Computed values

According to PW91, MnSc2S4Cl2 (space group I4/mmm) (+2.25% shear strain between [110] and [001]) has a computed band gap of 0.00 eV.
According to HSE06, PbZnSSe (space group Pmm2) has a computed band gap of 1.04 eV.
According to WC, V5B2Si T2 phase (+2.4% uniaxial strain along [100], other dimensions held) has a computed band gap of 0.00 eV.
At the WC level, Co2MoHfSi2 (space group Pmc21) shows a computed band gap of 0.00 eV.
At the r²SCAN level, HgSbTe2 (space group P-6m2) shows a computed band gap of 0.00 eV.
At the GLLB-SC level, ordered Sc0.5Ga0.5N (space group R-3m) shows a computed band gap of 3.23 eV.
At the HSE06@PBE level, CsHSO4 (space group P21/c) (-1.5% biaxial strain in the (100) plane, other dimensions held) shows a computed band gap of 7.31 eV.
At the GW (G₀W₀@PBE) level, CsKCl2 (space group R-3m) (at 2 GPa) shows a computed band gap of 7.89 eV.
According to SCAN, Mo2HfN3 (space group C2/m) (C2/m order with 50% unlike pairs) has a computed band gap of 0.00 eV.
At the WC level, Ni3CoGe2Si2 (space group P4mm) shows a computed band gap of 0.00 eV.
According to PBE, VTaO5 (space group I4mm) (at 4 GPa) has a computed band gap of 0.19 eV.
According to GW (G₀W₀@PBE), ordered Ge0.125Si0.875 (space group P-43m) (-1.5% biaxial strain in the (001) plane) has a computed band gap of 0.72 eV.
According to HSE06@PBE, NbTaO5 (space group Pmm2) (-2% uniaxial strain along [001]) has a computed band gap of 3.73 eV.
At the WC level, MoGeSi (space group P4/mmm) (+0.75% biaxial strain in the (001) plane) shows a computed band gap of 0.00 eV.
According to PBEsol, Al5CuMoW (space group P4/mmm) (+1.6% biaxial strain in the (001) plane, other dimensions held) has a computed band gap of 0.00 eV.
At the HSE06 level, Ta2Mn2O7 (space group Fd-3m) (remark: not the ground state) shows a computed band gap of 3.19 eV.
At the HSE06@PBE level, Ge2SSe (space group P21/m) (+1.2% biaxial strain in the (001) plane) shows a computed band gap of 1.69 eV. In experiments on unstrained Ge2SSe (alloy, Pnma), the band gap is 1.38 eV (polarised absorption and photoreflectance).
According to WC, MnCd4S5 (space group R3m) (-2% biaxial strain in the (0001) plane) has a computed band gap of 0.35 eV.
At the HSEsol level, In3GaS6 (space group R3) (+3% biaxial strain in the (0001) plane) shows a computed band gap of 0.88 eV.
At the HSE06 level, Zr3Mo2WN6 (space group P3m1) shows a computed band gap of 0.00 eV.
According to PBE, InAl5Sb6 (space group Cm) has a computed band gap of 0.72 eV.
According to LDA, ordered W0.25Mo0.75Se2 (space group Pmm2) (+2.25% uniaxial strain along [100], other dimensions held) has a computed band gap of 0.83 eV.
According to PBE, Li2GeTeO6 (space group R3) (+2% biaxial strain in the (0001) plane, other dimensions held) has a computed band gap of 1.55 eV. In experiments on unstrained Li2GeTeO6 (R3), the band gap is 4.65 eV (powder, diffuse reflectance).
According to HSE06@PBE, Ge4SSe3 (space group Pm) (-0.8% biaxial strain in the (001) plane) has a computed band gap of 1.14 eV. In the lab, GeS0.25Se0.75 (alloy, Pnma) shows a band gap of 1.27 eV (nanostructure, diffuse reflectance).